Calculated properties

AlSiTe (#12) was studied in r2SCAN+rVV10, where its mean atomic volume equals 27 Å³ per atom.
Ca₂CuO₂Cl (#166) was studied in LDA+U, where its mean atomic volume equals 17 Å³ per atom.
TaPd₂Al (#123) (+1% (001) biaxial strain) was studied in MS0, where its mean atomic volume equals 15 Å³ per atom.
AlB2 (P6/mmm) (-1.2% uniaxial strain along [11-20]) was studied in r2SCAN, where its mean atomic volume equals 8 Å³ per atom.
MgCd₃O₄ (#215) was studied in PBEsol, where its mean atomic volume equals 15 Å³ per atom.
Within SOGGA11, Sc₂InP (#12) is found to have a mean atomic volume of 23 Å³ per atom.
Al₄PAs₂Sb (#160) (+1% uniaxial strain parallel to [0001]) was studied in PBEsol, where its mean atomic volume equals 24 Å³ per atom.
Within GAM, CaMnAgGe₂ (#22) is found to have a mean atomic volume of 21 Å³ per atom.
Y₃Ag₂AuCu₃In₃ (#44) was studied in HSE06, where its mean atomic volume equals 20 Å³ per atom.
Sr₂SbBr (#166) was studied in PET-OMAD-S (machine-learned potential), where its mean atomic volume equals 35 Å³ per atom.
LaPd₄Zn (#65) (-4.5% (100) biaxial strain) was studied in PBEsol, where its mean atomic volume equals 17 Å³ per atom.
orthorhombic silicon disulfide (-1.5% uniaxial strain parallel to [100]) was studied in optPBE-vdW, where its mean atomic volume equals 25 Å³ per atom. In the lab, unstrained SiS2 (Ibam) shows a volume of 24.65 Å³/atom (diffraction).
Au₄SnSb (#12) was studied in OFR2, where its mean atomic volume equals 21 Å³ per atom.
Within HSE06, Sc₂AlN₃ (#71) (+3.6% uniaxial strain parallel to [010]) is found to have a mean atomic volume of 11 Å³ per atom.
Within PBEsol+D3(BJ), CsPSO₂ (#71) (remark: doubtful: it relaxed to a cell whose proportions differ from the given one's by over 8%) is found to have a mean atomic volume of 22 Å³ per atom. Experiment gives CsPSO2 (P21/c) a volume of 23.69 Å³/atom (diffraction).
Within OFR2, AlB2-type magnesium diboride (#191) is found to have a mean atomic volume of 10 Å³ per atom. As measured, MgB2 (P6/mmm) has a volume of 9.68 Å³/atom (diffraction).
Within PET-MAD-S 1.6 (machine-learned potential), LiAgGa₂S₄ (#121) is found to have a mean atomic volume of 21 Å³ per atom.
Within MS0, La2YHf (Pmmm) is found to have a mean atomic volume of 31 Å³ per atom.
In₂GaB₆ (#166) was studied in HSE06, where its mean atomic volume equals 11 Å³ per atom.
Within PBEsol, Cu₂GaBS₄ (#82) (+4.5% uniaxial strain parallel to [100]) is found to have a mean atomic volume of 16 Å³ per atom.
AlB₅N₆ (#156) (+1.5% (0001) biaxial strain) was studied in PBEsol, where its mean atomic volume equals 7 Å³ per atom.
Within HSEsol, Y₆Ag₃AuIn₂ (#107) is found to have a mean atomic volume of 24 Å³ per atom.
Ca₂VAsO₇ (#8) was studied in PBEsol, where its mean atomic volume equals 14 Å³ per atom.
NbPd₂ (#139) was studied in HSE06, where its mean atomic volume equals 16 Å³ per atom.